Computed values

When TaZr₂Ge₆ (C222, no. 21) is calculated with HSE06, the calculated electronic band gap is 0.00 eV.

We ran LDA on BiYO₃(101̄1) surface (R3̄, no. 148) (9.8 Å thin film) and found that its EA is 3.22 eV.

We ran r2SCAN+rVV10 on a neutral interstitial carbon atom (Cᵢ) in Na (Im3̄m, no. 229) (calculated in a cell of 32 atoms) (remark: doubtful) and found that its density of states within about 0.4 eV of the Fermi energy is 0.504 states/eV per atom.

We ran r2SCAN on alpha-NaSbS₂ and found that its atomic volume is 24.3 Å^3/atom. In experiments on NaSbS2 (P-1), the volume is 23.95 Å³/atom (diffraction).

When PdRbCsH₄ (I4̄m2, no. 119) is calculated with HSE06, the formation energy from the elements is -0.35 eV/atom.

We ran SevenNet-0 (machine-learned potential) on a neutral aluminum-on-arsenic antisite defect (AlAs) (site 2 of 2) in ordered AlAs₀.₅Sb₀.₅ (Pmm2, no. 25) (pure-element reservoirs, 48-atom supercell) and found that its ΔEf is 2.15 eV.

When Al₄AuPdY₂(010) surface (Amm2, no. 38) (4.3 Å thin film) is calculated with WC, the work function Φ is 3.61 eV.

When AlGeO₃ (P3̄1m, no. 162) is calculated with MS-PBEl, the orientationally averaged effective hole mass (harmonic average) is 0.675 m₀.

When ScZr2Zn3 (P4/mmm) is calculated with r2SCAN, the density of states within about 0.4 eV of the Fermi energy is 0.690 states/eV per atom.

We ran HSE06 on the (11-20) surface of Ti2InN (R3m) (9.1 Å film) and found that its work function Φ is 3.43 eV.

We ran LDA on PtMgAs(110) surface (F4̄3m, no. 216) (8.6 Å thin film) and found that its work function Φ is 4.17 eV.

When PdPt₄Fe(110) surface (P4/mmm, no. 123) (3.9 Å thin film) is calculated with HSE06, the calculated electronic band gap is 0.00 eV.

When Al₂GaNi₄Y (R3̄m, no. 166) is calculated with optPBE-vdW, the density of states within about 0.2 eV of the Fermi energy is 0.431 states/eV per atom.

We ran LDA on a neutral vacancy on the aluminum sublattice (VAl) (next to 6 Al, 2 Au and 6 Pd) in Al₆AuPd₅ (P2/m, no. 10) (pure-element reservoirs, 24-atom supercell) (remark: doubtful: it includes the strain energy of another functional's geometry) and found that its ΔEf is 1.89 eV.

When LaC₈ (P6/mmm, no. 191) is calculated with r2SCAN, the density of states within about 0.4 eV of the Fermi energy is 0.186 states/eV per atom.

We ran LDA on the (010) surface of SrTaF7 (P21/m) (10.8 Å film) (remark: doubtful: it includes the strain energy of another functional's geometry) and found that its surface energy γ is 0.47 J/m².

When a mercury-on-gallium substitution (HgGa) in Al₂GaP₃ (P2₁, no. 4) (1 out of 4) is calculated with r2SCAN, the lattice parameter along the a axis is 3.848 Å, the cell parameter along the b axis is 6.406 Å, the cell parameter along the c axis is 10.31 Å, the doped-site bond distance d_avg, averaged over the 4 nearest neighbours is 2.513 Å and the per-atom volume change ΔV/V0 is 1.652 %.

We ran PET-OMat-S (machine-learned potential) on a lithium-on-silver substitution (LiAg) (next to 11 Ag and 1 As) in Ag₈As (I4/mmm, no. 139) (1 out of 24) and found that its substitution energy is -0.76 eV.

We ran PET-OMat-S (machine-learned potential) on a neutral Fe-on-Sb antisite in Ti2FeCoSb2 (P-4m2) (24-atom cell, from the pure elements) and found that its ΔEf is 2.94 eV.

When a substitutional zinc impurity at the boron site in LiBC4N4 (P-43m) (1 in 4) is calculated with PBEsol, the substitution energy is 4.77 eV.

When a neutral native phosphorus interstitial (Pᵢ) in HfNiP₂ (P4/nmm, no. 129) (calculated in a cell of 32 atoms) is calculated with r2SCAN, the maximum atomic displacement in the host lattice is 0.880 Å.

When Zn₅Au₂Co (I4/mmm, no. 139) is calculated with HSE06, the density of states within about 0.2 eV of the Fermi energy is 0.256 states/eV per atom.

When a cobalt-on-rhodium substitution (CoRh) in RhY₄ (I4̄2d, no. 122) (1 out of 6) is calculated with HSE06 (remark: doubtful), the substitution energy is 2.33 eV.

We ran r2SCAN+SOC on In₄RbI₅ (I4/m, no. 87) and found that its atomic volume is 44.1 Å^3/atom.

When Al₂ZnSc₂(100) surface (P4/mbm, no. 127) (9.8 Å thin film) is calculated with PBEsol, the density of states within about 0.2 eV of the Fermi energy is 0.890 states/eV per atom.

When a neutral aluminum-on-magnesium antisite defect (AlMg) in Al₉Sc₂Mg (P4/mmm, no. 123) (calculated in a cell of 48 atoms) is calculated with r2SCAN+D3(BJ)-ATM, the density of states within about 0.4 eV of the Fermi energy is 0.356 states/eV per atom.

When a palladium-on-cobalt substitution (PdCo) in Ga₉Co₂Sr (P6/mmm, no. 191) (1 out of 4) is calculated with LDA, the density of states within about 0.4 eV of the Fermi energy is 0.301 states/eV per atom.

We ran r2SCAN on a neutral At interstitial in Tl3OAt (P63/mmc) (30-atom cell, from the pure elements) and found that its ΔEf is 1.69 eV.

We ran EAM (force field) on AlAuTi(110) surface (I4mm, no. 107) (4.1 Å thin film) and found that its surface energy γ is 1.11 J/m².

We ran r2SCAN on MgSrSe₂(101̄0) surface (R3̄m, no. 166) (9.5 Å thin film) (remark: doubtful: the cells may differ in a second way, such as a distortion that only some of them made, so their differences needn't come from the stated change) and found that its surface energy γ is 0.76 J/m².

We ran r2SCAN on a neutral cobalt-on-niobium antisite defect (CoNb) (next to 3 Co, 9 Cu, 1 Nb and 3 Ta) in Cu₂Co₂NbTa (Cm, no. 8) (calculated in a cell of 36 atoms) and found that its density of states within about 0.4 eV of the Fermi energy is 1.036 states/eV per atom.

We ran HSE12s on Ga₂La₅(010) surface (Ibam, no. 72) (15.0 Å thin film) (remark: doubtful: it includes the strain energy of another functional's geometry) and found that its surface energy γ is 0.85 J/m².